{"formula": "Re6RuPt", "sg": "P-6m2", "xc": "r2SCAN", "58.4 nm reflectivity calculated with time-dependent DFT [%]": 42.8, "30.4 nm reflectivity calculated with time-dependent DFT [%]": 0.49, "inverse absorption coefficient α⁻¹ at 58.4 nm from time-dependent density functional theory [nm]": 3.9, "inverse absorption coefficient α⁻¹ at 30.4 nm from time-dependent density functional theory [nm]": 27.7}
{"formula": "CsCdAlSb2", "sg": "Pnma", "xc": "HSE06+D3", "cell volume per atom [A^3/atom]": 30.6}
{"formula": "LiMnF3", "sg": "P-3c1", "xc": "r2SCAN+U", "calculated band gap Eg [eV]": 4.43}
{"formula": "L12 triiron aluminide", "measured": "Fe3Al (Fm-3m): formation enthalpy = -78 kJ/mol (assessed experimental data)", "xc": "r2SCAN", "E_f [eV atom⁻¹]": -0.18}
{"formula": "NaBa4Be2Zr2B6O18Cl3", "sg": "P4_2nm", "xc": "r2SCAN, of the electrons alone, at long wavelengths", "birefringence Δn": 0.021, "n": 1.716}
{"formula": "CoNiSi4", "sg": "I41/amd", "xc": "r2SCAN", "calculated band gap Eg [eV]": 0.00}
{"formula": "CuAl2Si2As5", "sg": "P1", "case": "(-522) surface", "xc": "r2SCAN", "remark": "may be polar", "surface energy [J/m²]": 0.83}
{"formula": "TiBeSi", "sg": "P63/mmc", "case": "(10-12) surface", "xc": "r2SCAN", "surface energy [J/m²]": 1.97}